Simulation summary

We ran PBE on Na2MgGeO4 (C2/m) and found that its effective mass of electrons is 0.34 mₑ.
We ran rev-vdW-DF2 on a sheet of SnSb2Te4 and found that its ΔHf is -0.13 eV atom⁻¹.
When AlInGa4P6 (P3m1) (1/1 superlattice) is calculated with PBEsol, the D_calc is 3.997 g/cm3, the average nearest-neighbor distance is 2.367 Å, the lattice parameter a is 3.898 Å, the lattice parameter c is 19.15 Å, the avg. distance from In to its 4 NNs is 2.483 Å and the avg. distance from Al to its 4 NNs is 2.375 Å.
When a 2D form of HfSeTe is calculated with PBE+D3(BJ), the lattice parameter a is 3.818 Å, the average nearest-neighbor distance is 2.738 Å and the z_max − z_min of the atomic positions is 3.362 Å.
We ran PBEsol on CeCuSn (P63/mmc) and found that its V/N is 22.3 Å^3/atom. When it is measured, the volume is 23.84 Å³/atom (diffraction).
We ran PBEsol on MgFeS2O8 (C2/m) (1/1 superlattice) and found that its maximum local spin moment is 3.503 μB.
When a 2D form of InTe is calculated with PBE+D3(BJ), the lattice parameter a is 4.293 Å, the average nearest-neighbor distance is 2.815 Å and the z_max − z_min of the atomic positions is 5.598 Å.
We ran LDA on NbCrAlC (P63mc) and found that its ΔHf is -0.35 eV atom⁻¹.
We ran PBE on TaNbW2Mo2 (Amm2) (1/1 superlattice) (remark: doubtful: it includes the strain energy of another functional's geometry) and found that its ΔHf is -0.04 eV atom⁻¹.
When Zn4S2TeSe (I-42m) is calculated with PBEsol, the V/N is 22.0 Å^3/atom.
When W4Se7S (Cm) is calculated with PBE+D3(BJ), the ΔHf is -0.60 eV atom⁻¹.
When ZnSiO3 (C2/m) is calculated with rigid-ion Morse (force field) (remark: doubtful: it relaxed to a cell whose proportions differ from the given one's by over 8%), the maximum phonon frequency at Γ (simulation cell) is 967.4 cm^-1.
We ran PBE+SOC on Zr2Sn2S4SeTe3 (Cm) (1/1 superlattice) and found that its DOS within ~0.4 eV of EF is 0.258 states/eV per atom.
We ran LDA on a sheet of MoSe2 (two layers, turned 180°, Se over Mo) and found that its interlayer binding energy of the bilayer is 0.222 J/m².
When Fe4MnPtPd2 (Pmmm) (2/2 superlattice) is calculated with PBEsol, the D_calc is 11.15 g/cm3, the average nearest-neighbor distance is 2.562 Å, the lattice parameter a is 2.656 Å, the cell parameter along the b axis is 3.619 Å, the lattice parameter c is 21.25 Å and the avg. distance from Pt to its 12 NNs is 2.647 Å.
We ran LDA on PbSiSnGe (Pm) (2 + 2 superlattice) and found that its DOS within ~0.4 eV of EF is 0.177 states/eV per atom.
When CoNiP2 (P-3m1) is calculated with PBE, the ΔHf is -0.46 eV atom⁻¹.
When InGaAl2O6 (Pm) (2 + 2 superlattice) is calculated with SevenNet-0 (machine-learned potential), the polycrystalline shear modulus in the Voigt-Reuss-Hill approximation is 40.98 GPa, the polycrystalline Young's modulus (Hill) is 112.4 GPa, the Poisson's ratio (Voigt–Reuss–Hill average) is 0.371, the longitudinal sound velocity vl (polycrystalline) is 6.326 km s⁻¹, the transverse sound velocity vt of the polycrystalline aggregate is 2.863 km s⁻¹ and the Debye temperature (elastic) is 430.7 K.
We ran PBEsol on FeZnSb2 (P-3m1) and found that its ΔHf is 0.00 eV atom⁻¹.
We ran r²SCAN on Mg3SSe2 (I-4m2) and found that its ΔHf is -1.53 eV atom⁻¹.
We ran LDA (VWN) on Cs2HgPbF6 (P4/mmm) (1/1 superlattice) and found that its effective mass of electrons is 0.50 mₑ.
We ran PBE+D3(BJ) on a sheet of ZrSSe and found that its ΔHf is -1.42 eV atom⁻¹.
When BaSrPt2As2 (P-3m1) (1 + 1 superlattice) is calculated with PET-OMAD-S (machine-learned potential), the polycrystalline shear modulus in the Voigt-Reuss-Hill approximation is 25.29 GPa, the polycrystalline Young's modulus (Hill) is 67.93 GPa and the maximum phonon frequency at Γ (simulation cell) is 213.1 cm^-1.
We ran LDA on In2NAs (P-4m2) and found that its DOS within ~0.4 eV of EF is 0.209 states/eV per atom.